First-principles data

We ran MACE-MPA-0 (machine-learned potential) on CoAg₂Cu₂ in R3m (+1.5% (0001) biaxial strain) and found that its energy relative to the unstrained structure is 4.654 meV per atom and its average in-plane stress (tensile positive) is 3.296 GPa.
When CdHgCl2Br2 in P21/m (+1.6% uniaxial strain along [010], other dimensions held) is calculated with vdW-DF2, the hole effective mass (harmonic mean over directions) is 1.221 m_e.
We ran GGA-PBEsol on ordered CdS₀.₂₅Te₀.₇₅ in Pmm2 (cell parameters taken from Hg₄STe₃) and found that its average nearest-neighbor distance is 2.688 Å and its mean bond length between the Cd site and its 4 nearest neighbours is 2.758 Å.
We ran r²SCAN on bismuth iron oxide (BiFeO₃) in R3m and found that its magnetic moment is 1.0 μB/atom. Measurements on BiFeO3 (perovskite) find a saturation moment per atom of 0.01 μB (in a saturating field, 5 K, weak ferromagnetism of canted antiferromagnet, epitaxial film, SQUID magnetometry).
When NiAs-type scandium monotelluride (biaxially strained by +3% in the (0001) plane, cell otherwise fixed) is calculated with GGA-PBEsol, the computed energy band gap is 0.0 eV.
When Ag₂TlSe₂ in I4/mmm is calculated with r²SCAN, the heat of formation is -0.2 eV atom⁻¹.
We ran GGA-PBEsol on lonsdaleite elemental silicon and found that its volume is 20 Å³/atom. Experiment gives Si (Fd-3m) a volume of 20.02 Å³/atom (diffraction).
When Pt₅TlSi in P4/mmm (+2.25% (001) biaxial strain) is calculated with GGA-PBE, the DOS near EF (about ±0.2 eV) is 0.558 states/eV per atom.
We ran GGA-PBEsol on In₃Al₄P₃As₄ in R3m (uniaxially strained by +1.6% along [0001]) and found that its volume is 24 Å³/atom.
We ran GGA-PBEsol on L10 iron palladium and found that its magnetic moment is 1.6 μB/atom. Experimentally, Fe0.5Pd0.5 (alloy, Fm-3m) has a saturation moment per atom of 1.586 μB.
When ordered In₀.₂₅Ga₀.₂₅Al₀.₅N in Pm is calculated with PET-OMat-S (machine-learned potential), the heat of formation is -0.8 eV atom⁻¹.
When SnSi5C6 in R3 (-1.6% biaxial strain in the (0001) plane) is calculated with MACE-MPA-0 (machine-learned potential), the volume is 11 Å³/atom.